First-principles data

Q: What does MACE-MPA-0 (machine-learned potential) give for CoB (cobalt monoboride) [Cmcm, No. 63]?
A: The volume per atom is 7.9 Å³/atom.
In the lab, CoB (Pnma) shows a volume of 7.86 Å³/atom (diffraction).

Task: estimate the AM05 result for Rh2CuAl [P4/mmm].
Answer: electronic density of states near the Fermi level (within about 0.2 eV) 1.001 states/eV per atom and Fermi velocity averaged over the Fermi surface 2.826 10⁵ m/s

Q: What does r2SCAN meta-GGA give for half-Heusler IrNbGe [F-43m, No. 216]?
A: The elastic constant C44 is 102.8 GPa, the Poisson's ratio (Hill) is 0.320, the polycrystalline longitudinal elastic wave velocity v_l is 5.377 km/s, the transverse wave speed c_T in a polycrystalline solid is 2.765 km/s and the Debye characteristic temperature from elastic data is 352.5 K.

Q: What does SCAN+rVV10 give for ZnLiNaO2 [P3m1, No. 156]?
A: The E_form is -1.80 eV atom⁻¹.

Q: What does PET-OMAD-S (machine-learned potential) give for AlGa2InAs4 [Pmm2, No. 25] (under biaxial strain of +1.6% in the (001) plane, other dimensions fixed) (remark: without LO-TO splitting)?
A: The highest phonon wavenumber at q = 0 (without LO–TO splitting) is 347 1/cm.

Q: What does MACE-MPA-0 (machine-learned potential) give for NaK3H2O2Cl2 [Pm, No. 6]?
A: The bulk modulus B_0 is 18 GPa.

Q: What does HSE06+D3 give for epsilon-indium monoselenide [P-6m2, No. 187] ([1-100]–[0001] shear strain: +2.25%)?
A: The mean distance to the closest neighbouring atom is 2.638 Å, the shortest In–X distance (X in the first shell) is 2.637 Å and the longest In bond length in the first coordination shell is 2.788 Å.

Task: estimate the r2SCAN meta-GGA result for Au3RbSi [R3m, No. 160] ((11-20) plane strained biaxially by +1.5%).
Answer: frequency of the lowest Γ-point optical mode (negative values denote imaginary frequencies) 47.08 1/cm

Q: What does DFT-LDA give for Al2InScN4 [R-3m, No. 166] ((0001) plane strained biaxially by -1.2%)?
A: The volume per atom is 9.7 Å³/atom.

Task: estimate the DFT (PBEsol) result for BaRaSe2 [R-3m, No. 166].
Answer: E_form -1.99 eV atom⁻¹

Task: estimate the PET-OMAD-S (machine-learned potential) result for hexagonal gallium(III) phosphide ((10-10) plane strained biaxially by +1.2%).
Answer: E_strain 2.946 meV per atom and average in-plane stress (tensile positive) 1.902 GPa

Task: estimate the HSE06 hybrid DFT result for TiPbF6 [Fm-3m, No. 225] (uniaxial [001] strain of +3%, laterally clamped).
Answer: theoretical bandgap energy 5.62 eV

Q: What does HSE06 hybrid DFT give for ZnRu3V2 [P4/mmm, No. 123]?
A: The polycrystalline shear modulus in the Voigt-Reuss-Hill approximation is 129.5 GPa, the Hill-averaged Young's modulus is 329.9 GPa, the elastic constant C11 is 435.9 GPa, the elastic constant C12 is 176.1 GPa, the elastic constant C13 is 153.6 GPa and the elastic constant C33 is 362.1 GPa.

Q: What does SG4 give for LiNa3Cs2AsP [Pm, No. 6]?
A: The E_form is -0.30 eV atom⁻¹.

Q: What does PET-OMat-S (machine-learned potential) give for GaBP2 [P-4m2, No. 115] ((110) plane strained biaxially by -1.2%)?
A: The volume per atom is 15.7 Å³/atom.

Q: What does r2SCAN+D3(BJ)-ATM give for SnY2Se4 [C2/m, No. 12]?
A: The theoretical bandgap energy is 1.00 eV.

Q: What does HSE06 hybrid DFT give for CuSrSeF [P4/nmm, No. 129] (-2% axial strain in the [110] direction)?
A: The theoretical lowest direct band-gap energy E_dir is 2.435 eV, the E_strain is 1.546 meV per atom and the uniaxial normal stress (compression negative) is -1.359 GPa.
Experiment gives CuSrSeF (P4/nmm) an optical gap of 2.8 eV (at an unstated temperature, by optical transmission, on a film).

Q: What does DFT-LDA give for Ga2CuTi [P4/mmm, No. 123]?
A: The electronic density of states near the Fermi level (within about 0.2 eV) is 0.399 states/eV per atom and the Fermi velocity averaged over the Fermi surface is 4.925 10⁵ m/s.

Task: estimate the DFT (PBEsol) result for CsC8 [P6/mmm].
Answer: electron-phonon resistivity at 300 K 16.8 micro-ohm cm

Q: What does PET-OMat-S (machine-learned potential) give for vacancy-ordered double perovskite caesium hexachloroplatinate [Fm-3m, No. 225] (at p = 4 GPa)?
A: The mean phonon thermal conductivity κ_ph at a temperature of 300 K is 1.461 W m⁻¹ K⁻¹ and the mean κ_lat of the monoisotopic crystal at room temperature is 1.488 W m⁻¹ K⁻¹.

Q: What does r2SCAN meta-GGA give for AlZr2Ti [I4/mmm, No. 139] (keeping the ScZr2Al lattice)?
A: The electron-phonon resistivity at 300 K is 53.0 micro-ohm cm.

Q: What does HSE06 hybrid DFT give for Hf2GeSiO8 [Cmm2, No. 35]?
A: The volumetric mass density is 7.817 g cm⁻³, the mean distance to the closest neighbouring atom is 1.866 Å, the lattice constant a is 6.409 Å, the unit cell dimension b is 6.448 Å, the lattice constant c is 6.021 Å and the average nearest-neighbor distance at the 6-coordinate Ge site is 1.916 Å.

Q: What does SevenNet-l3i5 (machine-learned potential) give for AgCuCdSiTe4 [I-4] (+1% biaxial strain in the (110) plane)?
A: The frequency of the lowest Γ-point optical mode (negative values denote imaginary frequencies) is 34.91 1/cm.

Task: estimate the r2SCAN meta-GGA result for NbTaLu2Se8 [C2, No. 5].
Answer: lattice constant a 8.088 Å, unit cell dimension b 14.03 Å, lattice constant c 6.394 Å, volumetric mass density 7.176 g cm⁻³, mean distance to the closest neighbouring atom 2.562 Å and conventional unit-cell parameter β 126.8 deg